Calculated properties

MACE-MPA-0+D3(BJ) (machine-learned potential) predicts that rock-salt ClK (space group Fm-3m) has an average volume per atom of 30.9 Å^3/atom. As measured, it has a volume of 30.94 Å³/atom (diffraction).
PBE gives HfNbW2C3 (space group R3m) an average volume per atom of 12.3 Å^3/atom.
PBE+D4 gives AlCInTe (space group R3m) (remark: doubtful: it includes the strain energy of another functional's geometry) an E_f of 0.33 eV atom⁻¹.
r²SCAN predicts that the C(N) defect (site 2 of 3) in N5NbTa4 (space group P-6m2) (C doping level: 20%) has an electronic DOS in a window of about ±0.4 eV centered on the Fermi energy of 0.260 states/eV per atom.
LDA gives AgAu3 (space group P-3m1) an E_f of -0.02 eV atom⁻¹.
LAK gives C2SiTi (space group R3m) a hole conductivity effective mass (directional harmonic mean) of 1.429 m₀.
LDA gives Ni2Pt (space group I4/mmm) (remark: doubtful) a net magnetization of 0.46 Bohr magnetons per atom.
r²SCAN predicts that the (101) face of Pb2Rh (space group I4/mcm) (film 4.5 angstroms in thickness) has an electronic DOS in a window of about ±0.2 eV centered on the Fermi energy of 0.764 states/eV per atom.
PBE predicts that Sb substituting for Sn in Mg2SnPCl3 (space group P4/mmm) (1 in 4) has an electronic DOS in a window of about ±0.4 eV centered on the Fermi energy of 0.160 states/eV per atom.
PBE+D3(BJ) gives the (100) face of Al2InP3 (space group Cmc21) (film 17.9 angstroms in thickness) an EA of 3.93 eV.
HSE06@PBE predicts that the (001) surface of KNaTe (space group Pnma) (18.5 Å film) has a computed minimum direct band gap of 2.566 eV.
rev-vdW-DF2 predicts that a (110)-oriented slab of FeTi (approx. thickness 8 Å, Co instead of the outermost Fe) has an electronic DOS in a window of about ±0.2 eV centered on the Fermi energy of 0.526 states/eV per atom.
PBEsol predicts that CeCo2Si2 (space group I4/mmm) has an average volume per atom of 14.7 Å^3/atom. In the lab, CeCo2Si2 (I4/mmm) shows a volume of 15.34 Å³/atom (diffraction).
PBEsol predicts that the (11-20) face of HScTe3Zn2 (space group P-6m2) (film 9.7 angstroms in thickness) has a surface energy σ of 0.33 J/m2.
r²SCAN+rVV10 predicts that Co3Si (space group P63/mmc) has an electronic DOS in a window of about ±0.2 eV centered on the Fermi energy of 0.891 states/eV per atom.
PBEsol gives GeO8SiSnZr (space group Pm) a transverse acoustic velocity vT in polycrystalline form of 4.404 km s⁻¹ and a Debye temperature derived from elastic moduli of 666.9 K.